We ran r2SCAN+U on Gd$_{3}$CuO$_{6}$ (space group P$\bar{1}$, #2) (temperature: 300) (remark: without scattering by spins) and found that its largest principal value of the r2SCAN+U BTE lattice thermal conductivity tensor at room temperature is 3.94 W m⁻¹ K⁻¹, its average lattice thermal conductivity of the isotopically pure crystal at room temperature (BTE, r2SCAN+U) is 3.59 W m⁻¹ K⁻¹, its κ$_{L}$ along a at room temperature (BTE, r2SCAN+U) is 3.93 W m⁻¹ K⁻¹, its b-axis κ$_{L}$ at room temperature from the phonon BTE with r2SCAN+U is 3.75 W m⁻¹ K⁻¹ and its phonon thermal conductivity in the c direction at room temperature from the BTE with r2SCAN+U force constants is 3.12 W m⁻¹ K⁻¹.

When MgNi$_{2}$F$_{6}$ (space group P4$_{2}$/mnm, #136) (temperature: 300) is calculated with r2SCAN+U (remark: without scattering by spins), the largest principal value of the r2SCAN+U BTE lattice thermal conductivity tensor at room temperature is 17.40 W m⁻¹ K⁻¹, the average lattice thermal conductivity of the isotopically pure crystal at room temperature (BTE, r2SCAN+U) is 14.45 W m⁻¹ K⁻¹, the κ$_{L}$ along a at room temperature (BTE, r2SCAN+U) is 12.56 W m⁻¹ K⁻¹, the b-axis κ$_{L}$ at room temperature from the phonon BTE with r2SCAN+U is 12.56 W m⁻¹ K⁻¹ and the phonon thermal conductivity in the c direction at room temperature from the BTE with r2SCAN+U force constants is 17.40 W m⁻¹ K⁻¹.

When Cu$_{3}$SiO$_{5}$ (space group C2/m, #12) (temperature: 300) is calculated with r2SCAN+U (remark: without scattering by spins), the largest principal value of the r2SCAN+U BTE lattice thermal conductivity tensor at room temperature is 6.99 W m⁻¹ K⁻¹, the average lattice thermal conductivity of the isotopically pure crystal at room temperature (BTE, r2SCAN+U) is 4.36 W m⁻¹ K⁻¹, the κ$_{L}$ along a at room temperature (BTE, r2SCAN+U) is 4.35 W m⁻¹ K⁻¹, the b-axis κ$_{L}$ at room temperature from the phonon BTE with r2SCAN+U is 3.44 W m⁻¹ K⁻¹ and the phonon thermal conductivity in the c direction at room temperature from the BTE with r2SCAN+U force constants is 6.74 W m⁻¹ K⁻¹.

We ran r2SCAN+U on NiSO$_{4}$ (space group Pnma, #62) (temperature: 300) (remark: without scattering by spins) and found that its largest principal value of the r2SCAN+U BTE lattice thermal conductivity tensor at room temperature is 4.37 W m⁻¹ K⁻¹, its average lattice thermal conductivity of the isotopically pure crystal at room temperature (BTE, r2SCAN+U) is 3.76 W m⁻¹ K⁻¹, its κ$_{L}$ along a at room temperature (BTE, r2SCAN+U) is 4.37 W m⁻¹ K⁻¹, its b-axis κ$_{L}$ at room temperature from the phonon BTE with r2SCAN+U is 3.49 W m⁻¹ K⁻¹ and its phonon thermal conductivity in the c direction at room temperature from the BTE with r2SCAN+U force constants is 3.27 W m⁻¹ K⁻¹.

When Ti$_{2}$V$_{2}$O$_{7}$ (space group P$\bar{1}$, #2) (temperature: 300) is calculated with r2SCAN+U (remark: without scattering by spins), the largest principal value of the r2SCAN+U BTE lattice thermal conductivity tensor at room temperature is 11.41 W m⁻¹ K⁻¹, the average lattice thermal conductivity of the isotopically pure crystal at room temperature (BTE, r2SCAN+U) is 10.26 W m⁻¹ K⁻¹, the κ$_{L}$ along a at room temperature (BTE, r2SCAN+U) is 9.90 W m⁻¹ K⁻¹, the b-axis κ$_{L}$ at room temperature from the phonon BTE with r2SCAN+U is 11.02 W m⁻¹ K⁻¹ and the phonon thermal conductivity in the c direction at room temperature from the BTE with r2SCAN+U force constants is 9.98 W m⁻¹ K⁻¹.

When Zn3In2Te6 (space group C2) (temperature: 300) is calculated with r2SCAN+U, the largest principal value of the r2SCAN+U BTE lattice thermal conductivity tensor at room temperature is 3.99 W m⁻¹ K⁻¹, the average lattice thermal conductivity of the isotopically pure crystal at room temperature (BTE, r2SCAN+U) is 3.80 W m⁻¹ K⁻¹, the 4-phonon to total scattering rate ratio τ$_{4ph}$⁻¹/τ$_{tot}$⁻¹ for heat-carrying modes (phonon BTE, r2SCAN+U, 300 K) is 9.9 %, the thermal-conductivity-weighted median phonon mean free path Λ$_{50}$ at room temperature (Boltzmann transport, r2SCAN with Hubbard U) is 92.1 nm, the κ$_{L}$ along a at room temperature (BTE, r2SCAN+U) is 3.88 W m⁻¹ K⁻¹ and the b-axis κ$_{L}$ at room temperature from the phonon BTE with r2SCAN+U is 3.56 W m⁻¹ K⁻¹.

We ran r2SCAN+U on CuMg$_{30}$MnO$_{32}$ (space group P4/mmm, #123) (temperature: 300) (remark: without scattering by spins) and found that its largest principal value of the r2SCAN+U BTE lattice thermal conductivity tensor at room temperature is 21.38 W m⁻¹ K⁻¹, its average lattice thermal conductivity of the isotopically pure crystal at room temperature (BTE, r2SCAN+U) is 21.74 W m⁻¹ K⁻¹, its κ$_{L}$ along a at room temperature (BTE, r2SCAN+U) is 21.38 W m⁻¹ K⁻¹, its b-axis κ$_{L}$ at room temperature from the phonon BTE with r2SCAN+U is 21.38 W m⁻¹ K⁻¹ and its phonon thermal conductivity in the c direction at room temperature from the BTE with r2SCAN+U force constants is 20.49 W m⁻¹ K⁻¹.

We ran r2SCAN+U on MnZrO$_{3}$ (space group R$\bar{3}$, #148) (temperature: 300) (remark: without scattering by spins) and found that its largest principal value of the r2SCAN+U BTE lattice thermal conductivity tensor at room temperature is 6.83 W m⁻¹ K⁻¹, its average lattice thermal conductivity of the isotopically pure crystal at room temperature (BTE, r2SCAN+U) is 6.53 W m⁻¹ K⁻¹, its κ$_{L}$ along a at room temperature (BTE, r2SCAN+U) is 6.83 W m⁻¹ K⁻¹, its b-axis κ$_{L}$ at room temperature from the phonon BTE with r2SCAN+U is 6.83 W m⁻¹ K⁻¹ and its phonon thermal conductivity in the c direction at room temperature from the BTE with r2SCAN+U force constants is 5.83 W m⁻¹ K⁻¹.

We ran r2SCAN+U on Cd$_{2}$Mn$_{3}$O$_{8}$ (space group C2/m, #12) (temperature: 300) (remark: without scattering by spins) and found that its largest principal value of the r2SCAN+U BTE lattice thermal conductivity tensor at room temperature is 12.34 W m⁻¹ K⁻¹, its average lattice thermal conductivity of the isotopically pure crystal at room temperature (BTE, r2SCAN+U) is 10.35 W m⁻¹ K⁻¹, its κ$_{L}$ along a at room temperature (BTE, r2SCAN+U) is 9.03 W m⁻¹ K⁻¹, its b-axis κ$_{L}$ at room temperature from the phonon BTE with r2SCAN+U is 9.94 W m⁻¹ K⁻¹ and its phonon thermal conductivity in the c direction at room temperature from the BTE with r2SCAN+U force constants is 12.32 W m⁻¹ K⁻¹.

When Mg3NiO4 (space group I4/mmm) (temperature: 300, grain: 20) is calculated with r2SCAN+U (remark: without scattering by spins), the largest principal value of the r2SCAN+U BTE lattice thermal conductivity tensor at room temperature is 38.11 W m⁻¹ K⁻¹, the average lattice thermal conductivity of the isotopically pure crystal at room temperature (BTE, r2SCAN+U) is 38.95 W m⁻¹ K⁻¹, the κ$_{L}$ along a at room temperature (BTE, r2SCAN+U) is 38.11 W m⁻¹ K⁻¹, the b-axis κ$_{L}$ at room temperature from the phonon BTE with r2SCAN+U is 38.11 W m⁻¹ K⁻¹ and the phonon thermal conductivity in the c direction at room temperature from the BTE with r2SCAN+U force constants is 35.14 W m⁻¹ K⁻¹.

We ran r2SCAN+U on Cu$_{5}$O$_{2}$(PO$_{4}$)$_{2}$ (space group P$\bar{1}$, #2) (temperature: 300) (remark: without scattering by spins) and found that its largest principal value of the r2SCAN+U BTE lattice thermal conductivity tensor at room temperature is 1.94 W m⁻¹ K⁻¹, its average lattice thermal conductivity of the isotopically pure crystal at room temperature (BTE, r2SCAN+U) is 1.47 W m⁻¹ K⁻¹, its κ$_{L}$ along a at room temperature (BTE, r2SCAN+U) is 1.57 W m⁻¹ K⁻¹, its b-axis κ$_{L}$ at room temperature from the phonon BTE with r2SCAN+U is 1.51 W m⁻¹ K⁻¹ and its phonon thermal conductivity in the c direction at room temperature from the BTE with r2SCAN+U force constants is 1.46 W m⁻¹ K⁻¹.

When spinel CoFe$_{2}$O$_{4}$ (space group Fd$\bar{3}$m, #227) (temperature: 300) is calculated with r2SCAN+U (remark: without scattering by spins), the largest principal value of the r2SCAN+U BTE lattice thermal conductivity tensor at room temperature is 22.31 W m⁻¹ K⁻¹, the average lattice thermal conductivity of the isotopically pure crystal at room temperature (BTE, r2SCAN+U) is 22.46 W m⁻¹ K⁻¹, the κ$_{L}$ along a at room temperature (BTE, r2SCAN+U) is 22.31 W m⁻¹ K⁻¹, the b-axis κ$_{L}$ at room temperature from the phonon BTE with r2SCAN+U is 22.31 W m⁻¹ K⁻¹ and the phonon thermal conductivity in the c direction at room temperature from the BTE with r2SCAN+U force constants is 22.31 W m⁻¹ K⁻¹. In experiments on it, the thermal conductivity is 6.28 W/(m K) (inverse spinel, 298 K, approximate value) and the thermal conductivity is 6.28 W/(m K) (inverse spinel, 298 K, approximate).

We ran r2SCAN+U on MnV$_{2}$O$_{5}$ (space group Cmcm, #63) (temperature: 300) (remark: without scattering by spins) and found that its largest principal value of the r2SCAN+U BTE lattice thermal conductivity tensor at room temperature is 5.29 W m⁻¹ K⁻¹, its average lattice thermal conductivity of the isotopically pure crystal at room temperature (BTE, r2SCAN+U) is 4.19 W m⁻¹ K⁻¹, its κ$_{L}$ along a at room temperature (BTE, r2SCAN+U) is 5.29 W m⁻¹ K⁻¹, its b-axis κ$_{L}$ at room temperature from the phonon BTE with r2SCAN+U is 2.97 W m⁻¹ K⁻¹ and its phonon thermal conductivity in the c direction at room temperature from the BTE with r2SCAN+U force constants is 4.29 W m⁻¹ K⁻¹.

When rhodochrosite (MnCO3) (space group R-3c) (temperature: 300) is calculated with r2SCAN+U (remark: without scattering by spins), the largest principal value of the r2SCAN+U BTE lattice thermal conductivity tensor at room temperature is 6.71 W m⁻¹ K⁻¹, the average lattice thermal conductivity of the isotopically pure crystal at room temperature (BTE, r2SCAN+U) is 6.68 W m⁻¹ K⁻¹, the κ$_{L}$ along a at room temperature (BTE, r2SCAN+U) is 6.71 W m⁻¹ K⁻¹, the b-axis κ$_{L}$ at room temperature from the phonon BTE with r2SCAN+U is 6.71 W m⁻¹ K⁻¹ and the phonon thermal conductivity in the c direction at room temperature from the BTE with r2SCAN+U force constants is 6.53 W m⁻¹ K⁻¹. In experiments on it, the thermal conductivity is 3.85 W/(m K) (polycrystal, 97% dense, 304 K, measured on a machined disk).

When PdV$_{2}$O$_{6}$ (space group P$\bar{1}$, #2) (temperature: 300) is calculated with r2SCAN+U, the largest principal value of the r2SCAN+U BTE lattice thermal conductivity tensor at room temperature is 7.31 W m⁻¹ K⁻¹, the average lattice thermal conductivity of the isotopically pure crystal at room temperature (BTE, r2SCAN+U) is 5.70 W m⁻¹ K⁻¹, the 4-phonon to total scattering rate ratio τ$_{4ph}$⁻¹/τ$_{tot}$⁻¹ for heat-carrying modes (phonon BTE, r2SCAN+U, 300 K) is 17.8 %, the thermal-conductivity-weighted median phonon mean free path Λ$_{50}$ at room temperature (Boltzmann transport, r2SCAN with Hubbard U) is 10.6 nm, the κ$_{L}$ along a at room temperature (BTE, r2SCAN+U) is 5.75 W m⁻¹ K⁻¹ and the b-axis κ$_{L}$ at room temperature from the phonon BTE with r2SCAN+U is 6.21 W m⁻¹ K⁻¹.

We ran r2SCAN+U on TiV$_{2}$O$_{4}$ (space group Cmmm, #65) (temperature: 300) (remark: without scattering by spins) and found that its largest principal value of the r2SCAN+U BTE lattice thermal conductivity tensor at room temperature is 21.77 W m⁻¹ K⁻¹, its average lattice thermal conductivity of the isotopically pure crystal at room temperature (BTE, r2SCAN+U) is 13.64 W m⁻¹ K⁻¹, its κ$_{L}$ along a at room temperature (BTE, r2SCAN+U) is 10.27 W m⁻¹ K⁻¹, its b-axis κ$_{L}$ at room temperature from the phonon BTE with r2SCAN+U is 8.73 W m⁻¹ K⁻¹ and its phonon thermal conductivity in the c direction at room temperature from the BTE with r2SCAN+U force constants is 21.77 W m⁻¹ K⁻¹.